Computed values

orthorhombic ZnSiN2 (Pna2_1), uniaxially strained by -0.75% along [100] by HSE06@PBE -> calculated smallest direct gap 5.182 eV
CuPt-ordered GaP0.5As0.5, fixed Al2PAs cell by GGA-PBE -> calculated smallest direct gap 0.923 eV [lab value: GaP0.5As0.5 (alloy, F-43m): smallest direct gap 2.04 eV (polycrystal, 1e+17 carriers per cm³, 300 K, electroreflectance)]
ZnSn3O4 (Pmm2), 4.5 GPa by r²SCAN+D3(BJ) (remark: doubtful: the gap is so narrow that the bands may be crossed or inverted) -> calculated smallest direct gap 1.498 eV
PbCd2SSe2 (P-3m1), (0001) biaxial strain, ε = +2.4% by PBE0@PBE -> calculated smallest direct gap 1.867 eV
Ba2TiPbO6 (Fm-3m) by HSE -> calculated smallest direct gap 2.975 eV
ordered GaP0.6As0.4 (I-4m2) by mBJ -> calculated smallest direct gap 2.131 eV [lab value: GaP0.6As0.4 (alloy, F-43m): smallest direct gap 2.16 eV (polycrystal, 1e+17 carriers per cm³, 300 K, electroreflectance)]
CaZrO3 (Pnma) by HSE06@PBE -> calculated smallest direct gap 6.087 eV
PbIn2O4 (Ama2), strained +2.25% in shear between [001] and [010] by GGA-PBEsol -> calculated smallest direct gap 2.464 eV
Sr2GaTaO6 (I4/m), uniaxially strained by -3% along [001] by AM05 -> calculated smallest direct gap 4.097 eV
Mg3PAs (Cmme) by HSE -> calculated smallest direct gap 1.323 eV
CsRbSiBrI5 (Imm2), (001) biaxial strain, ε = +1.6% by HSE06@PBE -> calculated smallest direct gap 1.181 eV
Ag2BiO3 (Pc), strained +1.12% in shear between [100] and [010] by r²SCAN -> calculated smallest direct gap 0.977 eV [lab value: unstrained Ag2BiO3 (orthorhombic Pnn2): band gap 1.25 eV (ceramic, spectroscopic ellipsometry)]
SnO2 (P4_2/mnm), fixed WO2 cell by r²SCAN -> calculated smallest direct gap 2.412 eV [lab value: unstrained SnO2 (rutile, P42/mnm): band gap 3.8 eV (powder, UV-vis-NIR diffuse reflectance)]
Ge2ZrTiO8 (P-42m), on the lattice of Hf2ZrTiO8 by HSEsol -> calculated smallest direct gap 1.221 eV
Cs3Bi (Fm-3m) by GGA-PBE -> calculated smallest direct gap 0.546 eV
rutile TiO2 (P42/mnm) by GW (G0W0 from PBE) -> calculated smallest direct gap 3.180 eV [lab value: smallest direct gap 3.2 eV (rutile)]
ordered Cd0.5Hg0.5Te (P3m1) by HSE -> calculated smallest direct gap 0.361 eV
PbH2 (Pnma) by r²SCAN -> calculated smallest direct gap 1.655 eV
Pb7SnS4Se4 (Cmmm) by GGA-PBE (remark: doubtful: the gap is so narrow that the bands may be crossed or inverted) -> calculated smallest direct gap 0.088 eV
Ba2ZrPbO6 (P4/mmm), uniaxially strained by -1% along [001] by r²SCAN -> calculated smallest direct gap 1.410 eV
ordered Si0.5Ge0.5 (R3m), (11-20) biaxial strain, ε = -1% by GGA-PBEsol -> calculated smallest direct gap 0.630 eV
K4SbNbO6 (P3) by r²SCAN -> calculated smallest direct gap 3.364 eV
ordered Hg0.5Zn0.5S0.875Se0.125 (P3m1), uniaxially strained by -4.5% along [0001] by HSE -> calculated smallest direct gap 1.217 eV
CaSrZrSnO6 (P4/mmm) by HSE06@PBE -> calculated smallest direct gap 4.122 eV
Ga6P5As (P-4m2) by GLLB-SC -> calculated smallest direct gap 2.412 eV
ilmenite ZnSnO3 by HSE06@PBE -> calculated smallest direct gap 3.345 eV [lab value: optical gap 3.7 eV (at an unstated temperature, by optical absorption)]
ordered Ga0.5Al0.5As (Cm), +1.5% [100] uniaxial strain, lateral dimensions fixed by HSE06@PBE -> calculated smallest direct gap 1.681 eV
RbLiS (P63/mmc), on the lattice of KLiS by GW (G0W0 from PBE) -> calculated smallest direct gap 4.774 eV
HgCd2S2Se (P3m1) by RPBE (remark: doubtful: the gap is so narrow that the bands may be crossed or inverted) -> calculated smallest direct gap 0.038 eV
GaAlBN3 (P3m1) by WC -> calculated smallest direct gap 3.104 eV
SnTi3S8 (P-4) by GW (G0W0 from PBE) -> calculated smallest direct gap 2.734 eV
Sr2AlNbO6 (P4/mmm), fixed Sr2ScNbO6 cell by r²SCAN -> calculated smallest direct gap 1.634 eV